C15 Rh2Lu was studied in HSE, where its E_form equals -0.82 eV atom⁻¹.
Within DD-r2SCANH with spin-orbit coupling, γ-WAg2O4 (r2SCAN-optimized structure) is found to have a calculated VBM–CBM gap of 4.10 eV. In experiments on it, the band gap is 3.21 eV (powder, diffuse reflectance).